Calculated properties

Within DFT (r2SCAN), Ti6AlGaN2 (#38) is found to have a D(E) averaged from about 0.2 eV below to about 0.2 eV above EF of 0.563 states/eV per atom.
V2PdCu (#123) (+3% shear, axes [001] and [110]) was studied in DFT (PBEsol), where its D(E) averaged from about 0.2 eV below to about 0.2 eV above EF equals 0.980 states/eV per atom, its average electron speed at the Fermi level equals 3.120 10⁵ m/s, its energy relative to the unstrained structure equals 4.502 meV atom⁻¹ and its shear stress τ equals 3.710 GPa.
Within DFT (LDA), BaAuAg (#12) is found to have a D(E) averaged from about 0.2 eV below to about 0.2 eV above EF of 0.416 states/eV per atom.
Within DFT (PBEsol), Zr2Co2Sn (#127) (-1.5% strain applied along the [001] axis) is found to have a D(E) averaged from about 0.2 eV below to about 0.2 eV above EF of 0.747 states/eV per atom, an energy relative to the unstrained structure of 1.292 meV atom⁻¹ and a uniaxial stress σ (positive in tension) of -1.938 GPa.
Within rSCAN, In2Se (Fmm2) (on the lattice of In2Te) is found to have a D(E) averaged from about 0.2 eV below to about 0.2 eV above EF of 0.135 states/eV per atom.
Within hybrid DFT (HSE06), VRuIrSi3 (#25) is found to have a D(E) averaged from about 0.2 eV below to about 0.2 eV above EF of 0.455 states/eV per atom.
When unstrained CrCl3 (R-3) is measured, the ordered moment is 2.86 μB (single crystal, for Cr, 5.5 K, single-crystal neutron diffraction). chromium(III) chloride (#221) (constrained to the MoCl3 lattice) was studied in DFT (PBEsol), where its D(E) averaged from about 0.2 eV below to about 0.2 eV above EF equals 1.285 states/eV per atom, its average electron speed at the Fermi level equals 1.556 10⁵ m/s, its spin polarization P close to the Fermi level equals 99.64 % and its maximum atom-resolved spin moment equals 2.687 Bohr magnetons.
Within DFT (r2SCAN), ZrTi5AlSb2 (Amm2) is found to have a D(E) averaged from about 0.2 eV below to about 0.2 eV above EF of 0.436 states/eV per atom.
Within r²SCAN+D3(BJ), La2Sc4As2S (#8) is found to have a D(E) averaged from about 0.2 eV below to about 0.2 eV above EF of 0.835 states/eV per atom.
FePb (P6/mmm) (spins 120° order) was studied in DFT (PBEsol), where its D(E) averaged from about 0.2 eV below to about 0.2 eV above EF equals 1.258 states/eV per atom and its maximum atom-resolved spin moment equals 1.941 Bohr magnetons.
D019 MoCo3 (P63/mmc) was studied in hybrid DFT (HSE06) (remark: doubtful), where its D(E) averaged from about 0.2 eV below to about 0.2 eV above EF equals 0.310 states/eV per atom, its spin polarization P close to the Fermi level equals -2.16 % and its maximum atom-resolved spin moment equals 1.101 Bohr magnetons.
silver gallium telluride (#140) was studied in DFT (r2SCAN), where its D(E) averaged from about 0.2 eV below to about 0.2 eV above EF equals 0.119 states/eV per atom.
MnFePd2 (#139) (constrained to the TiFePd2 lattice) was studied in PBEsol+SOC, where its D(E) averaged from about 0.2 eV below to about 0.2 eV above EF equals 0.932 states/eV per atom, its maximum atom-resolved spin moment equals 3.656 Bohr magnetons and its maximum on-site orbital magnetic moment (absolute value) equals 0.075 Bohr magnetons.
Within DFT (r2SCAN), CaMnPH (#186) (constrained to the CaZnPH lattice) is found to have a D(E) averaged from about 0.2 eV below to about 0.2 eV above EF of 0.256 states/eV per atom, a spin polarization P close to the Fermi level of -64.10 % and a maximum atom-resolved spin moment of 3.297 Bohr magnetons.
Within r²SCAN+rVV10, NaGaSi (#129) (remark: doubtful) is found to have a D(E) averaged from about 0.2 eV below to about 0.2 eV above EF of 0.128 states/eV per atom.
Within DFT (r2SCAN), BaZn2Bi2 (#139) (+1% strain applied along the [110] axis) is found to have a D(E) averaged from about 0.2 eV below to about 0.2 eV above EF of 0.235 states/eV per atom.
HfZr2Ag (#123) ((110) in-plane biaxial strain of +2%) was studied in AM05, where its D(E) averaged from about 0.2 eV below to about 0.2 eV above EF equals 0.850 states/eV per atom and its average electron speed at the Fermi level equals 2.605 10⁵ m/s.
Within DFT (r2SCAN), Ni2CuSn (Fm-3m) (+1.5% uniaxial strain along [001]) is found to have a D(E) averaged from about 0.2 eV below to about 0.2 eV above EF of 0.523 states/eV per atom, an average electron speed at the Fermi level of 6.427 10⁵ m/s, an energy relative to the unstrained structure of 0.121 meV atom⁻¹ and a uniaxial stress σ (positive in tension) of 0.028 GPa.
MgSr (#221) was studied in DFT (r2SCAN), where its D(E) averaged from about 0.2 eV below to about 0.2 eV above EF equals 0.878 states/eV per atom, its average electron speed at the Fermi level equals 5.235 10⁵ m/s, its Hill-averaged shear modulus GH equals 13.10 GPa, its aggregate Young's modulus Y (VRH) equals 32.45 GPa, its C11 equals 29.35 GPa and its C12 equals 16.36 GPa.
Within DFT (PBEsol), ruthenium dioxide (#12) is found to have a D(E) averaged from about 0.2 eV below to about 0.2 eV above EF of 0.537 states/eV per atom, a Hill-averaged shear modulus GH of 62.97 GPa, an aggregate Young's modulus Y (VRH) of 169.9 GPa, a Poisson's ratio from the Hill-averaged bulk and shear moduli of 0.349, an aggregate compressional wave velocity VP of 6.371 km s⁻¹ and a speed of sound (shear waves, polycrystal) of 3.066 km s⁻¹.
Ti3TaCoAl5 (P4mm) was studied in N12, where its D(E) averaged from about 0.2 eV below to about 0.2 eV above EF equals 0.734 states/eV per atom.
TaNiCo4 (F-43m) was studied in BLYP, where its D(E) averaged from about 0.2 eV below to about 0.2 eV above EF equals 1.724 states/eV per atom, its spin polarization P close to the Fermi level equals -66.18 % and its maximum atom-resolved spin moment equals 0.910 Bohr magnetons.
Within hybrid DFT (HSE06), Cu4InSn2Sb (#139) is found to have a D(E) averaged from about 0.2 eV below to about 0.2 eV above EF of 0.438 states/eV per atom.
Within PBEsol+SOC, Co3PtAl4 (#229) is found to have a D(E) averaged from about 0.2 eV below to about 0.2 eV above EF of 0.477 states/eV per atom, a maximum atom-resolved spin moment of 0.449 Bohr magnetons and a maximum on-site orbital magnetic moment (absolute value) of 0.016 Bohr magnetons.